compound, symmetry, system, theory, remark, result, observed
In4O3Te3, Cm, "(010)-oriented surface, 8.3 Å film", r²SCAN, -, ionisation energy 5.70 eV, -
TiMoN2, P-6m2, "(11-20)-oriented surface, 5.7 Å film", MACE-MPA-0 (machine-learned potential), -, surface energy γ 2.16 J m-2, -
Ti, P6/mmm, "(0001) surface, 12.1 Å film", PET-MAD-S 1.6 (machine-learned potential), -, surface energy γ 2.20 J m-2, "Ti (phase not stated): mean surface energy = 1.69 J/m² (solid-vapor, at the melting point)"
HfGeO4, Cmmm, "(100)-oriented surface, 9.8 Å film", HSE06@PBE, -, E_vac − E_CBM 6.76 eV, -
Rh, -, "(111)-oriented surface, 8.7 Å film", GGA-PBEsol, -, avg. NN distance rNN 2.644 angstrom; geometric slab thickness excluding atomic radii 6.444 angstrom; separation of the closest pair of atoms 2.644 angstrom, -
Ir2PtNiSi4, Pm, "Ga replacing Si (Ga_Si) (site 4 of 4), 25% Ga", GGA-PBE, -, N(E) within ~0.4 eV of EF 0.318 states/eV per atom, -
ordered NbAs0.5P0.5, Imm2, "Si replacing As (Si_As), 1 in 9", MACE-MPA-0 (machine-learned potential), -, substitutional energy 0.42 eV, -
Ba2SrTi3O9, P4mm, "neutral O vacancy (site 4 of 6), 30-atom cell", GGA-PBEsol, "doubtful: the moment doesn't fit the electron count, so bands are partly filled on this k-mesh", theoretical maximum gap around the Fermi energy 1.497 eV; theoretical energy separation between the highest filled and lowest empty states 0.000 eV, -
AlNbO4, Pnc2, "(010) surface, 9.2 Å film", HSEsol, -, ionisation energy 8.45 eV, -
B2 W0.5Mo0.5, -, -, GGA-PBE, -, N(E) within ~0.2 eV of EF 0.514 states/eV per atom; mean carrier speed at the Fermi energy 6.408 10⁵ m/s, -
AuAg4In3, P-6m2, "Mg replacing In (Mg_In) (next to 12 In), 1 in 12", r²SCAN+SOC, doubtful: it includes the strain energy of another functional's geometry, substitutional energy -0.49 eV, -
BaAg2SnS4, I222, "(001)-oriented surface, 12.5 Å film", PBEsol+D3(BJ), doubtful: it includes the strain energy of another functional's geometry, surface energy γ 0.63 J m-2, -
BiInS3, P21/m, "(010) surface, 7.7 Å film", GGA-PBEsol, -, ionisation energy 5.66 eV, -
MgZnTe2, P3m1, "(11-20) surface, 8.8 Å film", LDA, -, ionisation energy 5.80 eV, -
LiBeIrCu, F-43m, "Pt replacing Cu (Pt_Cu), 1 in 8", r²SCAN, -, substitutional energy -0.96 eV, -
C54 TiGe2, -, -, GGA-PBEsol, -, unit-cell parameter a 5.001 angstrom; cell parameter along the b axis 8.525 angstrom; lattice parameter c 8.719 angstrom; mass per unit volume 6.902 g/cm³; avg. NN distance rNN 2.606 angstrom; separation of the closest pair of atoms 2.606 angstrom, "a = 8.618, b = 5.037, c = 8.796 Å (powder XRD, on the paper's own axes), density = 6.69 g/cm³ (TiSi2 type, X-ray)"
InGa2Bi3, P3m1, "neutral Li interstitial (Li_i), 24-atom cell", GGA-PBE, -, maximum host-atom displacement 0.212 angstrom, -
β-Si3N4, P63/m, "(0001) surface, 7.3 Å film", GGA-PBE, -, ionisation energy 5.77 eV, -
ordered Hf0.25Ti0.25Zr0.5O2, I-42m, "Nb replacing Hf (Nb_Hf), 1 in 5", LDA+U, -, net spin magnetic moment per cell 1 Bohr magnetons; largest on-site spin moment 0.706 Bohr magnetons, -
rutile-type SiO2, -, "(001)-oriented surface, 16.2 Å film", r²SCAN, -, surface energy γ 2.90 J m-2, SiO2 (phase not stated): mean surface energy = 0.287 J/m²
Ga2AlAs3, -, "(11-20)-oriented film, about 8 Å thick ({110} on the underlying cubic axes), with Sb for the outermost As", GGA-PBEsol, -, avg. NN distance rNN 2.472 angstrom; z_max − z_min of the atomic positions 7.096 angstrom; separation between a replacement atom and the closest atom in the rest of the thin film 2.578 angstrom, -
ordered Hf0.5Ti0.5Si, Pmc21, "(010)-oriented surface, 5.1 Å film", vdW-DF-cx, -, N(E) within ~0.2 eV of EF 1.057 states/eV per atom, -
monoclinic ZrO2, -, "(010)-oriented surface, 5.2 Å film", HSE06@PBE, -, ionisation energy 5.09 eV, -
Si, -, "(111)-oriented surface, 6.3 Å film, hydrogen-capped", GGA-PBEsol, -, E_vac − E_CBM 3.57 eV, -
Cu2Ni3Sn2, C2/m, "(001)-oriented surface, 14.5 Å film", GGA-PBE, -, surface energy γ 1.04 J m-2, -
Mg2ZnO3, Immm, "(001)-oriented surface, 4.5 Å film", LDA, doubtful: it includes the strain energy of another functional's geometry, surface energy γ 2.50 J m-2, -
ordered Ge0.75Si0.25, C2/m, "(100)-oriented surface, 19.5 Å film, hydrogen-capped", GGA-PBEsol, -, surface formation energy with respect to the bulk and H2 molecules 0.325 J m-2, -
ordered In0.75Ga0.25Se, -, two-dimensional crystal, AM05, -, mh* (harmonic average over directions) 3.869 m_0, -
alpha-Bi2O3, P21/c, "(100) surface, 10.8 Å film", GGA-PBEsol, -, "theoretical direct gap Eg,dir 2.552 eV", "bulk Bi2O3 (β, tetragonal, P-421c): band gap = 2.58 eV"
Ca2HfZrS6, R3, "neutral Zr interstitial, 30-atom cell", GGA-PBE, -, maximum host-atom displacement 0.435 angstrom, -
rhombohedral Sb, R-3m, "substitutional Si atom (Si_Sb), under +1.5% of biaxial strain in the (0001) plane, 1 in 32", GGA-PBE, doubtful: it includes the strain energy of another functional's geometry, substitutional energy 0.72 eV, -
Bi5Si3, Pm-3m, -, MS2, doubtful: it includes the strain energy of another functional's geometry, heat of formation 0.51 eV/atom, -